Simulation summary

Calculations on C (Fd-3m) with HSE06 yield a calculated E_gap of 5.30 eV. Experimentally, C (Fd-3m) has a band gap of 5.5 eV (diamond). Calculations on hexagonal IrLa (P6_3/mmc, No. 194) with r²SCAN yield a calculated E_gap of 0.00 eV. Calculations on Li2CeN2 (P-3m1) with HSE06 yield a calculated E_gap of 2.71 eV. Calculations on monoclinic PbFeSe2O8 (C2/m, No. 12) with HSE06 yield a calculated E_gap of 2.87 eV. Calculations on pyrite-type RuO2 with HSE06 yield a calculated E_gap of 0.86 eV. Experiment gives RuO2 (P42/mnm) a band gap of 0 eV (a metal, no gap). With r²SCAN, we obtain for Ba3Ru2TaO9 (P63/mmc) a calculated E_gap of 0.00 eV. With HSE06, we obtain for triclinic PtRbF6 (P-1, No. 2) a calculated E_gap of 1.54 eV. With HSE06, we obtain for monoclinic Sr4GaCN5 (P2_1/c, No. 14) a calculated E_gap of 2.57 eV. With HSE06, we obtain for rhombohedral NpHTeI (R3m, No. 160) a calculated E_gap of 0.52 eV. Calculations on rhombohedral ScNa3K3Cl8 (R-3m, No. 166) with r2SCAN+rVV10 yield a calculated E_gap of 0.70 eV. Calculations on trigonal Cs2CrN5O15 (P3_221, No. 154) with HSE06 yield a calculated E_gap of 4.75 eV. Calculations on orthorhombic Rh2Rb3O4 (Cmcm, No. 63) with HSE06 yield a calculated E_gap of 1.55 eV. Calculations on monoclinic In2Zn3F8 (C2/m, No. 12) with r2SCAN+rVV10 yield a calculated E_gap of 2.85 eV. Calculations on monoclinic AlInTe3 (P2_1/c, No. 14) with HSE06 yield a calculated E_gap of 1.31 eV. With HSE06, we obtain for K3ICl2 (P-3m1) a calculated E_gap of 4.78 eV. Calculations on monoclinic BaCsF3 (C2/c, No. 15) with HSE06 yield a calculated E_gap of 7.59 eV. Calculations on hexagonal InZn3Zr5 (P6_3/mcm, No. 193) with r²SCAN yield a calculated E_gap of 0.00 eV. Calculations on K3Ac2NpSe6 (C2/m) with HSE06 yield a calculated E_gap of 2.37 eV. With HSE06, we obtain for rhombohedral YbCmO4 (R-3m, No. 166) a calculated E_gap of 0.00 eV. Calculations on monoclinic C7H4Ag3O5P (P2_1/c, No. 14) with HSE06 yield a calculated E_gap of 3.13 eV. Calculations on hexagonal Zr4C2SbAs (P-6m2, No. 187) with r²SCAN yield a calculated E_gap of 0.00 eV. Calculations on monoclinic AuPdHf (C2/m, No. 12) with r²SCAN yield a calculated E_gap of 0.00 eV. With r²SCAN, we obtain for monoclinic Rh2Ti2SbAs (Pm, No. 6) a calculated E_gap of 0.95 eV. Calculations on orthorhombic PdSe2 (Pnnm, No. 58) with HSE06 yield a calculated E_gap of 0.00 eV. Experimentally, PdSe2 (layered pentagonal, Pbca) has a band gap of 0.49 eV (300 K, photoconductor spectral response). Calculations on monoclinic PuCeBr4 (P2/m, No. 10) with HSE06 yield a calculated E_gap of 0.00 eV. With r2SCAN+rVV10, we obtain for monoclinic Zr3Pb2S8 (C2/m, No. 12) a calculated E_gap of 1.25 eV. Calculations on orthorhombic AlCaPO (Pmc2_1, No. 26) with r²SCAN yield a calculated E_gap of 2.45 eV. Calculations on trigonal Fe3Sr3SbSi2O14 (P321, No. 150) with HSE06 yield a calculated E_gap of 4.05 eV. With HSE06, we obtain for monoclinic UPbNa2S4 (P2/m, No. 10) a calculated E_gap of 2.32 eV. Calculations on tetragonal MnVZr2Ge2 (P-4m2, No. 115) with r²SCAN yield a calculated E_gap of 0.00 eV. Calculations on BiCrWO6 (P42nm) with HSE06 yield a calculated E_gap of 2.91 eV. Calculations on trigonal Pd2AgS3 (P-3m1, No. 164) with HSE06 yield a calculated E_gap of 0.54 eV.